compound	symmetry	system	theory	bulk modulus [GPa]	experiment
cubic Li2NaAs	Fm-3m, #225	-	DFT-PBEsol	36	-
cubic PbCdY	F-43m, #216	-	DFT (LDA)	58	-
cubic Rh3Ag	Pm-3m, #221	-	DFT-PBEsol	236	-
tetragonal VTaN	P4/nmm, #129	-	DFT-PBEsol	301	-
YInN2	R-3m	-	DFT-PBEsol	172	-
ZnCdSe2	Cm	-	DFT-PBEsol	57	-
α-GeTe	-	+0.8% biaxial strain in the (0001) plane	DFT-PBEsol	43	unstrained GeTe (R3m): bulk modulus = 36.7 GPa (resonant ultrasound spectroscopy at room temperature)
InAl2N3	P3m1	-1.5% biaxial strain in the (0001) plane	DFT-PBEsol	190	-
trigonal TaZr2C2N	P-3m1, #164	-	SevenNet-l3i5 (machine-learned potential)	253	-
hexagonal NbAs	P63/mmc, #194	-	DFT-r2SCAN	156	NbAs (tetragonal, I41md): bulk modulus = 180 GPa (high-pressure XRD)
hexagonal AlAg	P63/mmc, #194	-	DFT-PBEsol	105	-
NaCl-type KBr	-	-	DFT-PBEsol	16	bulk modulus = 15.4 GPa (298 K, compressibility)
InScN2	R3m	-	PET-OMAD-S (machine-learned potential)	136	-
tetragonal SnGe4C	I-4m2, #119	-	PET-OMAD-S (machine-learned potential)	79	-
rhombohedral ordered Mg0.5Cd0.5Se	R-3m, #166	-	DFT-PBEsol	68	-
rhombohedral WGeC2	R3m, #160	-	DFT-PBEsol	204	-